V2MoB6 (#191), manganese-on-vanadium substitution, 1 out of 6 / r2SCAN / electronic DOS in a window of about ±0.4 eV centered on the Fermi energy 0.378 states/eV per atom / spin polarisation of the electronic states near the Fermi level 4.29 % / net magnetic moment of the simulation cell (spin only) 3.762 μB / max. atomic spin moment ms 3.305 μB
Sc2Si3 (#43) / rev-vdW-DF2 / electronic DOS in a window of about ±0.4 eV centered on the Fermi energy 0.392 states/eV per atom
La3Ag3In (P-1) / r2SCAN / electronic DOS in a window of about ±0.4 eV centered on the Fermi energy 0.990 states/eV per atom
Zr3V3C (Fd-3m), Bi substituting for V (site 2 of 2), 1 in 12 / PBEsol / electronic DOS in a window of about ±0.4 eV centered on the Fermi energy 1.169 states/eV per atom
Sc3AuIn2 (#123), gallium-on-indium substitution, 1 out of 8 / r2SCAN / electronic DOS in a window of about ±0.4 eV centered on the Fermi energy 0.733 states/eV per atom
YbBi2O4I (#123), neutral ytterbium vacancy defect, supercell of 32 atoms / TM / electronic DOS in a window of about ±0.4 eV centered on the Fermi energy 0.743 states/eV per atom
MoSi2-type Ti2Pd (#139), tungsten-on-palladium substitution, 1 out of 9 / PBEsol / electronic DOS in a window of about ±0.4 eV centered on the Fermi energy 0.830 states/eV per atom
TiFe4In (#216), tungsten-on-titanium substitution, 1 out of 4 / r2SCAN (remark: doubtful) / electronic DOS in a window of about ±0.4 eV centered on the Fermi energy 0.732 states/eV per atom / spin polarisation of the electronic states near the Fermi level -22.09 % / net magnetic moment of the simulation cell (spin only) 31.78 μB / max. atomic spin moment ms 2.483 μB
InBi (#129) / optB88-vdW / electronic DOS in a window of about ±0.4 eV centered on the Fermi energy 0.319 states/eV per atom
Sc4ZnPt7 (#44), middle dopant–dopant configuration / PBEsol / electronic DOS in a window of about ±0.4 eV centered on the Fermi energy 0.319 states/eV per atom
Ag5PdAl (#1) / WC / electronic DOS in a window of about ±0.4 eV centered on the Fermi energy 0.312 states/eV per atom
Cu3AsS4 (#215), lithium-on-arsenic substitution, 1 out of 8 / HSE06 / electronic DOS in a window of about ±0.4 eV centered on the Fermi energy 0.318 states/eV per atom
ScHfPt4In2 (P-6m2), neutral In-on-Pt antisite (next to 1 Hf, 3 In, 4 Pt and 3 Sc), 32-atom cell / GAM / electronic DOS in a window of about ±0.4 eV centered on the Fermi energy 0.487 states/eV per atom
AlB2-type CrB2 / PBEsol / electronic DOS in a window of about ±0.4 eV centered on the Fermi energy 0.750 states/eV per atom / spin polarisation of the electronic states near the Fermi level 43.52 % / max. atomic spin moment ms 0.576 μB; vs measured: ordered moment 0.5 μB (hexagonal C32 (AlB2-type), single crystal, for Cr, neutron scattering)
HfW2 (P63/mmc), Ta substituting for W (6-fold site), 1 in 24 / HSE06 / electronic DOS in a window of about ±0.4 eV centered on the Fermi energy 0.363 states/eV per atom
Sc3HfAl8 (#160), magnesium-on-scandium substitution (next to 12 Al, 1 Hf and 3 Sc), 1 out of 12 / HSEsol / electronic DOS in a window of about ±0.4 eV centered on the Fermi energy 0.382 states/eV per atom
Ni3AgIn2 (P-6m2) / r2SCAN+rVV10+SOC / electronic DOS in a window of about ±0.4 eV centered on the Fermi energy 0.710 states/eV per atom
ordered Ga0.5Al0.5As (#164) / optB88-vdW / electronic DOS in a window of about ±0.4 eV centered on the Fermi energy 0.379 states/eV per atom
AlB2 (#191), oxygen-on-boron substitution, with 6.25% oxygen / vdW-DF-cx / electronic DOS in a window of about ±0.4 eV centered on the Fermi energy 0.137 states/eV per atom
delafossite PdCoO2 (#166), tungsten-on-cobalt substitution, with 14.3% tungsten / rMS-RPBEl / electronic DOS in a window of about ±0.4 eV centered on the Fermi energy 0.439 states/eV per atom
MgRuPb2O6 (#12) / PBEsol / electronic DOS in a window of about ±0.4 eV centered on the Fermi energy 0.406 states/eV per atom / spin polarisation of the electronic states near the Fermi level 18.45 % / max. atomic spin moment ms 0.762 μB
CoPtPdCu (#99), gallium-on-copper substitution, 1 out of 8 / r2SCAN / electronic DOS in a window of about ±0.4 eV centered on the Fermi energy 0.667 states/eV per atom / spin polarisation of the electronic states near the Fermi level -52.80 % / net magnetic moment of the simulation cell (spin only) 20.61 μB / max. atomic spin moment ms 2.224 μB
Co4GaAl3 (Pmmm) / rev-vdW-DF2 / electronic DOS in a window of about ±0.4 eV centered on the Fermi energy 0.533 states/eV per atom
VIr6Rh (#123), tungsten-on-vanadium substitution, 1 out of 4 / r2SCAN / electronic DOS in a window of about ±0.4 eV centered on the Fermi energy 0.880 states/eV per atom